- stannite Cu2ZnGeSe4 [I-42m]: BEEF-vdW cell volume per atom 23 Å³/atom; vs observed: volume 21.73 Å³/atom (diffraction)
- AgSbF₆ [R3̄]: HSE06 bulk modulus K 4 GPa
- cubic Mn₂FeGa, -2% (001) biaxial strain: PBEsol+DMFT max. long-lived d moment (PM state) 2.882 μ_B, largest instantaneous d-shell moment m_inst 3.211 μ_B
- intermetallic SrLaInSn [F4̄3m]: HSE06 electronic DOS in a window of about ±0.2 eV centered on the Fermi energy 0.510 states/eV per atom, avg. Fermi velocity vF 7.048 10⁵ m/s
- ordered Ga₀.₆Al₀.₄P₀.₂As₀.₈ [R3m], lattice parameters set to In₃Al₂PAs₄ values: PBEsol frequency of the lowest Γ-point optical mode (negative values denote imaginary frequencies) 46.08 1/cm
- BaMn₂Sb₂O [P4/mmm]: LDA electronic DOS in a window of about ±0.4 eV centered on the Fermi energy 0.653 states/eV per atom, highest spin moment of any atom 3.071 μ_B
- VW2C2N [Amm2]: HSE06 calculated bandgap 0.0 eV
- intermetallic V₃Al [Pm3̄n], uniaxial [110] strain of +1.5%: PBEsol magnetic moment per atom 0.0 μB per atom
- Y2S2Se [Immm], on the lattice of Sc2S2Se: optB88-vdW calculated bandgap 1.0 eV
- SrAg₂S₂ (strontium silver sulfide) [P3̄m1]: GW (G0W0 from r2SCAN) calculated minimum direct band gap 1.861 eV
- Ba2BN2Cl [R-3m]: PBEsol (remark: without LO-TO splitting) highest optical phonon frequency at Γ 1720 1/cm
- SrMgCu2 [R3m]: optPBE-vdW electronic DOS in a window of about ±0.2 eV centered on the Fermi energy 0.472 states/eV per atom, avg. Fermi velocity vF 6.111 10⁵ m/s
- ordered Mg₀.₅Hg₀.₂₅Zn₀.₂₅S [P3m1]: r2SCAN calculated minimum direct band gap 1.569 eV
- Ga₇As₄Sb₃ [R3m], pressurized to 2 GPa: r2SCAN (V − V0)/V0 -3.005 %
- intermetallic Ti₂TaAl₅ [I4/mmm]: SCAN electronic DOS in a window of about ±0.2 eV centered on the Fermi energy 0.556 states/eV per atom
- Pd9InSb2 [P-3m1]: r2SCAN (remark: without LO-TO splitting) highest optical phonon frequency at Γ 196 1/cm
- HfTi3CN2 [Imm2]: r2SCAN electronic DOS in a window of about ±0.2 eV centered on the Fermi energy 0.646 states/eV per atom
- In3GaAs4 [P-4m2], +0.75% biaxial strain in the (110) plane: HSE06 calculated minimum direct band gap 0.459 eV; vs observed: unstrained In0.75Ga0.25As (alloy, F-43m): band gap 0.57 eV (12 K, band-to-band photoluminescence peak)
- intermetallic Cu₂Al₃ [P3̄m1], uniaxial [112̄0] strain of -1%: r2SCAN electronic DOS in a window of about ±0.2 eV centered on the Fermi energy 0.208 states/eV per atom, energy relative to the unstrained structure 0.700 meV per atom, uniaxial stress σ (positive in tension) -1.578 GPa
- intermetallic Zr₂FeRh [P4/mmm]: PBEsol+SOC electronic DOS in a window of about ±0.2 eV centered on the Fermi energy 0.680 states/eV per atom, highest spin moment of any atom 1.172 μ_B, largest magnitude of the atomic orbital moment μL 0.028 μ_B
- ordered CuScS₁.₅Te₀.₅ [C2]: vdW-DF3-opt2 reciprocal of the direction-averaged inverse hole effective mass 0.300 mₑ
- intermetallic Mo₂Zn [P3̄m1]: LDA (remark: without LO-TO splitting) highest optical phonon frequency at Γ 232 1/cm
- TaC [Cmcm]: PBEsol density ρ 13.40 g/cm^3, mean NN distance 2.179 Å, unit cell dimension a 3.097 Å, lattice parameter b 10.08 Å, lattice constant c 3.064 Å, average C-site bond length (2 nearest neighbors) 2.179 Å; vs observed: TaC (fcc, Fm-3m): density 14.5 g/cm³
- BeZn₄S₅ (beryllium zinc sulfide) [I4̄m2], (001) biaxial strain, ε∥ = +2.4%, ε⊥ = 0: PBEsol (remark: without LO-TO splitting) highest optical phonon frequency at Γ 531 1/cm